According to DFT-r2SCAN, orthorhombic Yb3Ag4 [Immm] has a density of 9.33 g/cm³, an energy above competing phases of 29 meV/atom, a cohesive energy of 2.80 eV/atom and a states at Fermi level of 0.70 per eV per atom. Measurements on OsSi (P213) find a formation enthalpy of -65.2 kJ/mol (298 K). According to DFT-r2SCAN, FeSi-type OsSi [P213] has an energy of formation of -0.38 eV per atom. According to DFT-r2SCAN, cubic Cs2KCeCl6 [Fm-3m] has a net moment of 0.10 μB per atom. At the r2SCAN+rVV10 level, tetragonal MnCu4P2 [P42/mnm] shows a volume of 13.2 Å³ per atom. According to PBE linear response, mean field, cubic Fe3Rh [Pm-3m] (transition: Curie) has a mean-field Curie temperature by linear response of 1476 K. At the HSEsol level, monoclinic Cs2GeI2Br4 [C2/m] shows an energy of formation of -1.08 eV per atom. In experiments on LiMgPdSn (F-43m), the volume is 16.54 Å³/atom (diffraction). At the DFT-PBE level, LiMgPdSn [F-43m] shows a volume of 17.3 Å³ per atom. At the r2SCAN+rVV10 level, tetragonal CsRb2Au(N3)2 [P4/nbm] shows an energy of formation of -0.23 eV per atom. At the DFT-r2SCAN level, cubic Ca2C [Fm-3m] shows an energy of formation of 0.23 eV per atom. At the DFT-PBE level, rhombohedral LiSnS2 [R-3m] shows a density of 3.98 g/cm³, an energy above competing phases of 81 meV/atom, a cohesive energy of 3.45 eV/atom and a states at Fermi level of 0.37 per eV per atom. According to r2SCAN+rVV10, PdCl2 [C2/m] has a calculated band gap of 0.88 eV. At the DFT-HSE06 level, triclinic NaHF(BF4) [P-1] shows a calculated band gap of 10.02 eV.